{"compound": "tungsten platinum sulfide WPtS4", "space_group": "P2/m", "system": "at a pressure of 6 GPa", "method": "GGA-PBEsol", "calculated electronic band gap [eV]": 0.00}
{"compound": "ZnGeSe2", "space_group": "P4mm", "method": "LDA", "calculated electronic band gap [eV]": 0.00}
{"compound": "hafnium tin oxide HfSnO4", "space_group": "P21/c", "system": "uniaxial [001] strain of +3%", "method": "SevenNet-l3i5 (machine-learned potential)", "cell volume per atom [A^3/atom]": 12.8}
{"compound": "GeSi5N8", "space_group": "Pm", "system": "(010)-plane biaxial strain: +2.4%", "method": "GGA-PBEsol", "a [Å]": 7.880, "unit-cell edge length b [Å]": 2.920, "unit cell dimension c [Å]": 7.917, "density ρ [g/cm3]": 3.413, "⟨dNN⟩ [Å]": 1.767, "minimum first-shell coordination distance d_min of N [Å]": 1.748}
{"compound": "Na2Sb2O3Se", "space_group": "Imm2", "method": "PBE+D3(BJ)", "remark": "doubtful: the cell isn't fully relaxed", "CBM effective mass [mₑ]": 0.81}
{"compound": "Hf2Ag intermetallic", "space_group": "I4/mmm", "method": "r²SCAN", "density of electronic states g(E) within roughly 0.2 eV on either side of the Fermi level [states/eV per atom]": 0.358, "average Fermi velocity [10⁵ m/s]": 5.044}
{"compound": "hafnium titanium oxide Hf3TiO8", "space_group": "Cmmm", "method": "AM05+U", "remark": "doubtful", "harmonic mean of the directional hole effective masses [mₑ]": 0.669}
{"compound": "SrBa3O2I4", "space_group": "Cm", "method": "GGA-PBE", "minimum first-shell coordination distance d_min of O [Å]": 2.394, "maximum first-shell bond length around oxygen [Å]": 2.564}
{"compound": "Fe2CoNi intermetallic", "space_group": "P4/mmm", "method": "rSCAN", "net magnetization [μ_B/atom]": 2.13}
{"compound": "Zr2CO", "space_group": "R-3m", "method": "GGA-PBE", "ΔEf [eV atom⁻¹]": -1.83}
{"compound": "Ge2InSbTe5", "space_group": "Cm", "system": "in the Ge2BiSbTe5 lattice", "method": "GGA-PBEsol", "density of electronic states g(E) within roughly 0.2 eV on either side of the Fermi level [states/eV per atom]": 0.177}
{"compound": "TiTaSi2", "space_group": "R-3m", "method": "GGA-PBE", "density of electronic states g(E) within roughly 0.2 eV on either side of the Fermi level [states/eV per atom]": 0.597, "average Fermi velocity [10⁵ m/s]": 4.095}
{"compound": "cadmium manganese telluride Cd3MnTe4", "space_group": "Pmm2", "system": "(001)-plane biaxial strain: +4.5%", "method": "r²SCAN", "harmonic mean of the directional hole effective masses [mₑ]": 0.298, "maximum site-projected spin moment [μ_B]": 4.428, "E_strain [meV atom⁻¹]": 15.40, "average in-plane normal stress (+ tensile, − compressive) [GPa]": 1.557}
{"compound": "PbSnPBi", "space_group": "R3m", "method": "PET-MAD-S 1.6 (machine-learned potential)", "remark": "doubtful: it relaxed to a cell whose proportions differ from the given one's by over 8%", "cell volume per atom [A^3/atom]": 36.0}
{"compound": "Lu2O2Se", "space_group": "P-3m1", "method": "vdW-DF-cx", "calculated electronic band gap [eV]": 2.14}
{"compound": "magnesium cadmium zinc oxide Mg2CdZnO4", "space_group": "C2/m", "system": "(100)-plane biaxial strain: +1%", "method": "HSE06+D3(BJ)-ATM", "calculated minimum direct band gap [eV]": 2.969}
{"compound": "Cd3S2Te", "space_group": "I-4m2", "method": "GGA-PBE", "a [Å]": 4.367, "unit cell dimension c [Å]": 18.34, "density ρ [g/cm3]": 5.022, "⟨dNN⟩ [Å]": 2.631}
{"compound": "MgGeN2", "space_group": "P3m1", "method": "PBE0", "calculated electronic band gap [eV]": 2.15, "measured": "MgGeN2 (Pna21): band gap = 4.28 eV (film, optical transmittance)"}
{"compound": "chalcopyrite BeSiN2", "space_group": "I-42d", "method": "PET-OMat-S (machine-learned potential)", "cell volume per atom [A^3/atom]": 8.5, "measured": "BeSiN2 (Pna21): volume = 8.36 Å³/atom (diffraction)"}
{"compound": "magnesium zirconium indium carbide MgZrInC", "space_group": "P-6m2", "method": "rev-vdW-DF2", "remark": "doubtful: it includes the strain energy of another functional's geometry", "ΔEf [eV atom⁻¹]": -0.27}
{"compound": "orthorhombic CrVO4", "space_group": "Cmcm", "method": "r²SCAN", "cell volume per atom [A^3/atom]": 11.5, "measured": "volume = 11.38 Å³/atom (diffraction)"}
{"compound": "Pb2HfTiO6", "space_group": "Pmm2", "method": "GGA-PBE", "lowest optical-branch frequency at the BZ center (negative for an imaginary mode) [cm⁻¹]": -45.37, "average ε∞": 6.292}
{"compound": "cubic PbCsF3", "space_group": "Pm-3m", "system": "(001)-plane biaxial strain: -0.75%", "method": "PBE+D3(BJ)", "E_strain [meV atom⁻¹]": 1.086, "average in-plane normal stress (+ tensile, − compressive) [GPa]": -0.755}
{"compound": "Ni3Bi4 intermetallic", "space_group": "C2/m", "system": "+3% (001) biaxial strain, out-of-plane dimension fixed", "method": "GGA-PBE", "calculated electronic band gap [eV]": 0.00}
{"compound": "palladium tantalum niobium telluride PdTaNbTe6", "system": "two-dimensional (2D) nanosheet", "method": "r²SCAN", "calculated electronic band gap [eV]": 0.00}
{"compound": "mercury tin zinc oxide HgSn2ZnO4", "space_group": "Imm2", "system": "at a pressure of 3 GPa", "method": "LDA", "remark": "doubtful: the gap is so narrow that the bands may be crossed or inverted", "calculated minimum direct band gap [eV]": 0.262}
{"compound": "rubidium lanthanum sulfide RbLaS2", "space_group": "R-3m", "system": "uniaxial [0001] strain of -1.6%", "method": "HSE06@PBE", "calculated minimum direct band gap [eV]": 3.837}
{"compound": "yttrium aluminum nitride YAl3N4", "space_group": "Cm", "method": "GGA-PBEsol", "ΔEf [eV atom⁻¹]": -1.36}
{"compound": "magnesium zinc selenide MgZnSe2", "space_group": "R3m", "method": "LDA (VWN)", "calculated minimum direct band gap [eV]": 1.440}
{"compound": "zinc-blende GaN", "system": "at a pressure of 4 GPa", "method": "GGA-PBEsol", "a [Å]": 4.466, "density ρ [g/cm3]": 6.242, "⟨dNN⟩ [Å]": 1.934, "minimum first-shell coordination distance d_min of Ga [Å]": 1.934, "maximum first-shell bond length around gallium [Å]": 1.934, "volume strain εV [%]": -2.003, "measured": "GaN (zincblende, F-43m) at ambient pressure: a = 4.5 Å (298 K), density = 6.095 g/cm³"}
{"compound": "LiNaClI", "space_group": "R3m", "method": "GGA-PBE", "a [Å]": 4.159, "unit cell dimension c [Å]": 20.43, "density ρ [g/cm3]": 3.130, "⟨dNN⟩ [Å]": 2.855, "minimum first-shell coordination distance d_min of Cl [Å]": 2.827, "maximum first-shell bond length around chlorine [Å]": 2.847}
{"compound": "ThCo2Sn2", "space_group": "P4/nmm", "system": "spins alternating (100) planes", "method": "r²SCAN", "density of electronic states g(E) within roughly 0.2 eV on either side of the Fermi level [states/eV per atom]": 0.754, "maximum site-projected spin moment [μ_B]": 1.297}